DFT results

Crystal; Space group; Functional; Result; measured
Ti₂VPtN; P4/mmm, #123; LDA (VWN); density of states within about 0.2 eV of the Fermi level 0.742 states/eV per atom; -
HfTe₅; Cmcm, #63; rVV10; volume 34.6 Å³ per atom; volume = 32.95 Å³/atom (diffraction)